[r²SCAN] LaHg2Cd in Fm-3m: volume = 25.2 Å³ per atom
[r2SCAN+rVV10] trigonal scandium sesquitelluride (Sc2Te3) in P-31c, #163: volume = 29.9 Å³ per atom; vs observed: Sc2Te3 (Fddd): volume 29.41 Å³/atom (298 K, diffraction)
[r2SCAN+rVV10] trigonal RbInSnBr6 in P312, #149: volume = 37.3 Å³ per atom
[r²SCAN] cubic Ca3CdN in Pm-3m, #221: volume = 23.9 Å³ per atom
[r²SCAN] tetragonal Ti3Fe2In in P4/mmm, #123: volume = 15.5 Å³ per atom
[r²SCAN] monoclinic Ni2GaP in P2_1/c, #14: volume = 12.4 Å³ per atom
[r²SCAN] monoclinic lithium magnesium alanate (LiMgAl3H12) in P2_1/c, #14: volume = 12.3 Å³ per atom
[r²SCAN] hexagonal CaPt4B in P6/mmm, #191: volume = 16.2 Å³ per atom
[r²SCAN] cubic LiScPdIn in F-43m, #216: volume = 17.4 Å³ per atom
[r²SCAN] VW2Mo5 in I4/mmm: volume = 15.4 Å³ per atom
[r2SCAN+rVV10] C14H14N12O6Zn in P-1: volume = 9.5 Å³ per atom; vs observed: volume 10.24 Å³/atom (291 K, diffraction)
[r²SCAN] Y12Ni6Sb in Im-3: volume = 24.3 Å³ per atom